At the r2SCAN level, the V<sub>Th</sub><sup>0</sup> defect in Sc<sub>3</sub>ThAs<sub>4</sub> in #221 (32-atom cell, chemical potentials of the pure elements) shows a defect formation energy of 4.1 eV.
According to optB86b-vdW, L12 Pt<sub>3</sub>Mn has a density of states within about 0.2 eV of the Fermi level of 0.806 states/eV per atom, a mean Fermi velocity of 4.096 10⁵ m/s, a spin polarisation near the Fermi level of 27.63 % and a largest spin moment on one atom of 3.661 μB. When it is measured, the ordered moment is 3.6 μB (for Mn, 77 K, neutron diffraction with magnetization).
At the SCAN level, a sheet of Al8Te2Se3S3 in Cm (2 layers) (remark: doubtful) shows an ionization potential of 5.4 eV.
According to HSE06@PBE, hexagonal CdS(10-10) surface (7.1 Å thick film) has an electron affinity of 4.1 eV. Experimentally, CdS (P63mc) has an electron affinity of 4.5 eV (n-type).
At the optB86b-vdW level, zinc-blende AlSb(1 1 0) surface (8.7 Å thick film) (remark: doubtful: it includes the strain energy of another functional's geometry) shows a surface energy of 0.7 J/m².
At the PBE level, the Ga<sub>Se</sub><sup>0</sup> defect (site 1 of 3) in a sheet of ordered Al<sub>0.625</sub>Ga<sub>0.375</sub>Te<sub>0.5</sub>Se<sub>0.5</sub> (supercell size: 32 atoms) shows a calculated widest gap near the Fermi level of 0.472 eV and a calculated gap between filled and empty levels of 0.000 eV.
At the LDA level, the (10-10) surface of hcp Pd in P63/mmc (14.1 Å film) shows a density of states within about 0.2 eV of the Fermi level of 2.209 states/eV per atom.
According to PBE, WRuN<sub>2</sub>(11-20) surface in #156 (8.5 Å thick film) has a density of states within about 0.2 eV of the Fermi level of 0.519 states/eV per atom.
According to r2SCAN, MnAs(0 0 1) surface in #62 (11.9 Å thick film) has a density of states within about 0.2 eV of the Fermi level of 0.516 states/eV per atom, a spin polarisation near the Fermi level of -20.18 % and a largest spin moment on one atom of 3.532 μB.
At the vdW-DF-C09 level, ZB GaAs(1 1 0) surface (8.0 Å thick film) shows an electron affinity of 3.8 eV. In experiments on the (110) surface of GaAs (F-43m), the electron affinity is 4.07 eV (single crystal, (110) face, photoelectric threshold minus gap).
At the LDA level, Ta<sub>2</sub>O<sub>5</sub> in #12 shows a volume of 13 Å³ per atom. In experiments on Ta2O5 (Pmmm), the volume is 12.73 Å³/atom (diffraction).
At the PBEsol level, the (001) surface of TeO2 in P43212 (11.2 Å film) shows an ionization potential of 6.1 eV.
According to r2SCAN, the Mn<sub>Co</sub> defect in ordered Mo<sub>0.5</sub>W<sub>0.5</sub>Co<sub>2</sub> in #216 (doped with 25% manganese) has a density of states within about 0.4 eV of the Fermi level of 1.011 states/eV per atom, a spin polarisation near the Fermi level of -17.95 %, a net spin moment of the cell of 6.09 μB and a largest spin moment on one atom of 2.281 μB.
At the PBEsol level, ZnAu(10-10) surface in #194 (13.6 Å thick film) shows a work function of 4.1 eV.
At the PBEsol level, VTiO<sub>4</sub>(1 0 0) surface in #119 (3.8 Å thick film) shows a density of states within about 0.2 eV of the Fermi level of 0.586 states/eV per atom, a spin polarisation near the Fermi level of 79.97 % and a largest spin moment on one atom of 0.683 μB.
At the PBEsol level, EuSrAsI in R3m shows a volume of 33 Å³ per atom.
At the MACE-MPA-0 (machine-learned potential) level, In5GaAsN5 in Cm shows a volume of 17 Å³ per atom.
According to PBEsol, beta-Ga<sub>2</sub>O<sub>3</sub>(1 0 0) surface in #12 (6.0 Å thick film) has an ionization potential of 7.1 eV.
According to PBE, the Mg<sub>Cu</sub> defect in Ag<sub>3</sub>CuCl<sub>4</sub> in #215 (1/4 substitution) has a substitution energy of -2.1 eV.
According to PBEsol, ordered PtGe<sub>0.5</sub>Si<sub>0.5</sub>(1 0 0) surface in #31 (5.4 Å thick film) has a work function of 4.9 eV.
According to WC, hcp Cd has a density of states within about 0.4 eV of the Fermi level of 0.239 states/eV per atom.
At the PBEsol level, NiCu<sub>2</sub>O<sub>4</sub> in #74 (remark: doubtful: it includes the strain energy of another functional's geometry) shows an energy of mixing from Ni3O4 and Cu3O4 in the Fd-3m structure of -79.31 meV/atom.
At the PBE level, CdAl7 in P2/m shows a density of states within about 0.4 eV of the Fermi level of 0.412 states/eV per atom, a shear modulus (Hill average) of 17.55 GPa and a Young's modulus (Hill average) of 48.52 GPa.
According to PBEsol, fcc Co(1 1 1) surface (8.1 Å thick film) has a density of states within about 0.2 eV of the Fermi level of 0.843 states/eV per atom, a spin polarisation near the Fermi level of -63.83 % and a largest spin moment on one atom of 1.742 μB.